DFT results

| Formula | Symmetry | System | Method | Cell volume per atom [A^3/atom] | lab value |
|---|---|---|---|---|---|
| CdZnS2 | P3m1 | - | PET-OMat-S (machine-learned potential) | 23.1 | - |
| cubic perovskite PbGeO3 | - | -1% uniaxial strain along [001] | PBEsol+D3 | 11.2 | unstrained PbGeO3 (R-3): volume = 17.08 Å³/atom (293 K, diffraction) |